Simulation summary

compound, space group, system, lab value, method, remark, result
RbTaSBr4, C2, -, -, PET-OMat-S+D3(BJ) (machine-learned potential), without LO-TO splitting, highest zone-center phonon 468 cm-1
monoclinic Mn2Fe, "C2/c, monoclinic", -, -, DFT-PBEsol, -, volume 10.1 Å³/atom
monoclinic PbHg2ZnSe4, "Pm, monoclinic", -, -, DFT (r2SCAN), -, electron effective mass 0.37 m_e
rhombohedral Cd4MgSeTe4, "R3m, rhombohedral", -, -, DFT-PBEsol, without LO-TO splitting, highest zone-center phonon 266 cm-1
FeB-type manganese monoboride, "Pnma, orthorhombic", "+2% biaxial strain parallel to (100), zero out-of-plane strain", -, r²SCAN+rVV10, -, density of states within about 0.2 eV of the Fermi level 0.229 states/eV per atom; spin polarisation near the Fermi level -24.28 %; largest spin moment on one atom 2.277 μB
cubic Y6InSnC2, "Fm-3m, cubic", -, -, DFT-PBEsol, -, Poisson's ratio (Hill average) 0.186; longitudinal speed of sound in a polycrystal 5.572 km/s; transverse speed of sound in a polycrystal 3.461 km/s; elastic Debye temperature 400.6 K
orthorhombic Ti4Ru3Ag, "Pmmm, orthorhombic", -, -, DFT-PBEsol, -, density of states within about 0.2 eV of the Fermi level 0.688 states/eV per atom; shear modulus (Hill average) 48.39 GPa; Young's modulus (Hill average) 134.4 GPa; Poisson's ratio (Hill average) 0.389; longitudinal speed of sound in a polycrystal 5.592 km/s; transverse speed of sound in a polycrystal 2.385 km/s
10H-ZnS, P63mc, -0.75% biaxial strain in the (11-20) plane, "unstrained ZnS (10-layer polytype, P63mc): volume = 19.76 Å³/atom (diffraction)", DFT (LDA), -, volume 18.5 Å³/atom
rhombohedral Li3CaRu2Ga6, "R3m, rhombohedral", -, -, DFT-PBEsol, -, volume 16.6 Å³/atom
rhombohedral BaSeSO6, "R3, rhombohedral", ε_biax = +1.6% in the (0001) plane, -, r²SCAN+D3(BJ), -, volume 22.9 Å³/atom
tetragonal TiTaV2Ge2, "P4mm, tetragonal", -, -, WC, -, calculated band gap 0.00 eV
L12 Ni3In, -, -1% uniaxial deformation along [110], -, DFT (LDA), -, density of states within about 0.2 eV of the Fermi level 1.194 states/eV per atom; mean Fermi velocity 2.119 10⁵ m/s; spin polarisation near the Fermi level -34.80 %; largest spin moment on one atom 0.201 μB
Heusler TiCu2Al, -, "+1.6% biaxial strain parallel to (001), zero out-of-plane strain", -, hybrid DFT (HSE06), without LO-TO splitting, highest zone-center phonon 280 cm-1
orthorhombic BaMnNiSbAs, "C2221, orthorhombic", -, -, DFT-PBEsol, -, volume 21.8 Å³/atom
cubic InB3N4, "P-43m, cubic", ε_biax = +2% in the (111) plane, -, SCAN, -, "energy relative to the unstrained cell 9.265 meV/atom; mean in-plane stress, positive in tension 10.15 GPa"
tetragonal Y3Ni2Ag, "P4/mmm, tetragonal", -, -, PET-OMat-S (machine-learned potential), -, elastic constant C44 29.77 GPa; Poisson's ratio (Hill average) 0.321; longitudinal speed of sound in a polycrystal 4.244 km/s; transverse speed of sound in a polycrystal 2.180 km/s; elastic Debye temperature 264.2 K
monoclinic MgCdZnO3, "P21/m, monoclinic", -, -, DFT (r2SCAN), -, lowest optical phonon at the zone centre (negative if imaginary) 91.16 cm⁻¹; mean lattice thermal conductivity at 300 K 3.324 W/(m K); mean lattice thermal conductivity at 300 K with a single isotope of each element 3.346 W/(m K)
Nb5Ni, Cmmm, +2% biaxial strain in the (001) plane, unstrained Nb5Ni (Fd-3m): volume = 16.44 Å³/atom (diffraction), MACE-MPA-0 (machine-learned potential), -, volume 17.3 Å³/atom
monoclinic Nb3SeTe8, "C2/m, monoclinic", strained +2.25% in shear between [100] and [010], -, DFT (LDA), -, density of states within about 0.4 eV of the Fermi level 0.688 states/eV per atom
tetragonal NbVCo2Sb2, "P-4m2, tetragonal", -, -, MACE-MPA-0 (machine-learned potential), -, volume 17.1 Å³/atom
PtNiCoAl3, P4mm, -, -, AM05, -, formation energy -0.72 eV/atom
tetragonal Nb2Ru, "I4/mmm, tetragonal", -, -, DFT-PBEsol, -, bulk modulus 233 GPa
orthorhombic PtPdAgMg, "Pmmm, orthorhombic", -, -, vdW-DF2, -, volume 17.7 Å³/atom
trigonal LaMnSbO6, "P312, trigonal", ε_biax = -2% in the (10-10) plane, -, DFT (r2SCAN), -, "largest spin moment on one atom 2.628 μB; energy relative to the unstrained cell 7.823 meV/atom; mean in-plane stress, positive in tension -4.789 GPa"
SrAgBi, P-6m2, -, -, hybrid DFT (HSE06), -, formation energy -0.65 eV/atom
tetragonal Fe6ZnGe, "P4/mmm, tetragonal", ε_biax = +0.8% in the (001) plane, -, DFT (r2SCAN), -, "density of states within about 0.2 eV of the Fermi level 0.411 states/eV per atom; spin polarisation near the Fermi level -41.07 %; largest spin moment on one atom 2.692 μB; energy relative to the unstrained cell 0.781 meV/atom; mean in-plane stress, positive in tension 1.150 GPa"
orthorhombic ordered Zr0.5Ti1.5N, "Imma, orthorhombic", P = 8 GPa, -, AM05, -, density of states within about 0.4 eV of the Fermi level 0.512 states/eV per atom
tetragonal YAgS2, "P-421m, tetragonal", -, -, TASK, -, electron effective mass 0.49 m_e
monoclinic Mg2CdSc6In3, "C2/m, monoclinic", ε_biax = +2.4% in the (100) plane, -, PET-MAD-S 1.6 (machine-learned potential), -, lowest optical phonon at the zone centre (negative if imaginary) 25.62 cm⁻¹
orthorhombic Cs2PdTe2, "Immm, orthorhombic", -, -, PET-OMat-S (machine-learned potential), -, volume 39.6 Å³/atom
Pt4ZnCuAl2, Cmmm, -, -, hybrid DFT (HSE06), -, lowest optical phonon at the zone centre (negative if imaginary) 34.94 cm⁻¹
tetragonal RbKSe, "P4/nmm, tetragonal", -, -, TASK, -, electron effective mass 0.37 m_e